DFT results

- AlIn2P2As (Cm): DFT-PBEsol ΔH_f -0.30 eV per atom
- In4AlP2As3 (C2): DFT-PBE (remark: doubtful: it includes the strain energy of another functional's geometry) ΔH_f -0.29 eV per atom
- InBPSb (P3m1): DFT-PBEsol ΔH_f 0.15 eV per atom
- ilmenite NaSbO3: DFT-PBE (remark: doubtful: it includes the strain energy of another functional's geometry) ΔH_f -1.45 eV per atom
- 2H-SiC (P63mc): MS2 (remark: doubtful: it includes the strain energy of another functional's geometry) ΔH_f -0.23 eV per atom [expt.: SiC (3C, F-43m): formation enthalpy = -62.7 kJ/mol (298 K)]
- perovskite MgGeO3 (Pnma): DFT (LDA) ΔH_f -2.39 eV per atom [expt.: MgGeO3 (phase not stated): formation enthalpy = -1208.3 kJ/mol (298 K)]
- orthorhombic CaCl2 (Pnnm): DFT-r2SCAN ΔH_f -2.72 eV per atom [expt.: formation enthalpy = -795 kJ/mol (standard enthalpy, from Born-Haber cycle data)]
- rhodium telluride (Rh3Te4) (C2/m): DFT-PBEsol ΔH_f -0.41 eV per atom
- ruthenium cobalt silicide (RuCoSi4) (C2/m): DFT-PBEsol ΔH_f -0.51 eV per atom
- SnSiO4 (Cmmm): DFT (LDA) (remark: doubtful: it includes the strain energy of another functional's geometry) ΔH_f -2.50 eV per atom
- Mg2SnGeO6 (R3): DFT-PBEsol (remark: doubtful: it includes the strain energy of another functional's geometry) ΔH_f -2.16 eV per atom
- Ru-Cu-Al compound Ru2CuAl (Pmn2_1): DFT-PBEsol ΔH_f -0.08 eV per atom
- silver copper sulfide (AgCuS2) (P2_1/c): DFT-PBE ΔH_f -0.06 eV per atom
- Bi4Sb2Se9, two-dimensional structure: PET-OMAD-S (machine-learned potential) ΔH_f -0.33 eV per atom
- hafnium zirconium nitride (HfZr2N3) (C2/m): optB88-vdW (remark: doubtful: it includes the strain energy of another functional's geometry) ΔH_f -2.00 eV per atom
- Heusler FeCo2Ge: DFT-PBE (remark: doubtful: it includes the strain energy of another functional's geometry) ΔH_f -0.10 eV per atom [expt.: formation enthalpy = -46 kJ/mol (give or take 0.022, at 298 K, by direct synthesis calorimetry)]
- Ti-Be compound TiBe (Imma): DFT-PBE ΔH_f -0.07 eV per atom
- Zr-Nb compound ZrNb2 (Fmmm): PET-OMAD-S (machine-learned potential) ΔH_f 0.06 eV per atom
- mercury zinc oxide (HgZnO2) (Cmmm): DFT-r2SCAN (remark: doubtful: it includes the strain energy of another functional's geometry) ΔH_f -0.90 eV per atom
- K3Na2Cl5 (Immm): DFT (LDA) (remark: doubtful: it includes the strain energy of another functional's geometry) ΔH_f -2.09 eV per atom
- tungsten molybdenum telluride (WMo3Te8) (Pm): PBE+D3(BJ) ΔH_f -0.21 eV per atom
- TaNb3As2Sb2 (Pmm2): DFT-PBEsol ΔH_f -0.31 eV per atom
- Ti2WSi5Ge (C2): PET-OMAD-S (machine-learned potential) ΔH_f -0.54 eV per atom
- molybdenum iron aluminum carbide (Mo3Fe3Al2C2) (P-4m2): DFT-r2SCAN (remark: doubtful: it includes the strain energy of another functional's geometry) ΔH_f 0.04 eV per atom
- InAl2PAs2 (Imm2): PET-OMat-S (machine-learned potential) ΔH_f -0.41 eV per atom
- HfTiN (Cmmm): DFT-r2SCAN (remark: doubtful: it includes the strain energy of another functional's geometry) ΔH_f -1.39 eV per atom
- zirconium iron telluride (Zr6FeTe2) (P-62m): DFT-r2SCAN ΔH_f -0.55 eV per atom
- KO3Cl phase II (R3m): LAK (remark: doubtful: it includes the strain energy of another functional's geometry) ΔH_f -0.88 eV per atom [expt.: KO3Cl (P21/m): formation enthalpy = -397.73 kJ/mol (298.15 K)]
- tantalum niobium selenide (TaNb2Se6) (C2/m), two-dimensional structure, 1L: PBE+D3(BJ) ΔH_f -0.70 eV per atom
- tin platinum selenide (SnPt2Se6) (C2/m), two-dimensional structure, 1L: PBE+D3(BJ) ΔH_f -0.26 eV per atom
- strontium calcium tin germanide (Sr4Ca4Sn3Ge) (Pm): RPBE+D3 (remark: doubtful: it includes the strain energy of another functional's geometry) ΔH_f -0.62 eV per atom
- indium gallium nitride (In3GaN4) (Cm): DFT-r2SCAN (remark: doubtful: it includes the strain energy of another functional's geometry) ΔH_f -0.18 eV per atom